Calculated properties

With GGA-PBE, we obtain for B3PAsSb [P3m1] a volume of 14.7 Å³/atom.

Calculations on Cd6S3SeTe2 [P3m1] ((0001) in-plane biaxial strain of +4.5%) with GGA-PBE yield a strain normal to the (0001) plane of -3.780 %.

With PBE0, we obtain for CsCrP2Se7 [C2] (uniaxial strain ε = -0.5% along [100]) a calculated band gap of 2.88 eV.

Calculations on CsCl-type MgTl (+1.5% biaxial strain in (001), no Poisson relaxation) with GGA-PBEsol (remark: without LO-TO splitting) yield a highest zone-center phonon frequency of 143 cm-1.

With GGA-PBE, we obtain for NbVN2 [Pmma] a density of states within about 0.4 eV of the Fermi level of 0.355 states/eV per atom and an energy relative to the P-6m2 order of -15.29 meV/atom.

With GGA-PBEsol, we obtain for KErH2 [P-3m1] (remark: doubtful) a volume of 20.0 Å³/atom.

Calculations on TaMoC2 [R-3m] ((10-10) in-plane biaxial strain of +2.4%) with GGA-PBEsol yield a calculated band gap of 0.00 eV.

Calculations on 4H-SiC [P63mc] (at 3 GPa) with GGA-PBEsol (remark: without LO-TO splitting) yield a highest zone-center phonon frequency of 923 cm-1. As measured, SiC (3C (zinc blende), F-43m) at ambient pressure has a highest zone-centre phonon of 797.5 cm⁻¹ (292 K, FTIR reflectance).

With HSE06 hybrid DFT, we obtain for a sheet of Hf3S5Se (-0.75% biaxial strain in its plane) an electron affinity of 4.89 eV.

Calculations on Mg4SSeTe2 [P4/mmm] with SevenNet-l3i5 (machine-learned potential) yield a bulk modulus of 51 GPa.

Calculations on CdZnO2 [P3m1] (+4.5% shear strain between [0001] and [1-100]) with GGA-PBE yield a mean distance to the nearest neighbour of 2.064 Å, a shortest distance from O to its first shell of neighbours of 1.969 Å and a longest distance from O to its first shell of neighbours of 2.233 Å.

Calculations on LuMn4Al8 [I4/mmm] (pressure: 2 GPa) with GGA-PBE yield a density of states within about 0.4 eV of the Fermi level of 0.646 states/eV per atom.

Calculations on a 2D form of ZrCl (zirconium monochloride) with GGA-PBE yield a work function of 3.84 eV.

Calculations on Ag4VF7 [Cm] with PBE+U yield a lattice constant a of 11.82 Å, a lattice constant b of 6.892 Å, a lattice constant c of 6.839 Å and a β of the conventional cell of 124.8 °.

With r2SCAN meta-GGA, we obtain for Cs3Co2NiF9 [Cm] a net magnetic moment of 0.13 μB/atom.

With DFT-LDA, we obtain for ScCdInO4 [R3m] (at 7.5 GPa) a volume of 12.7 Å³/atom.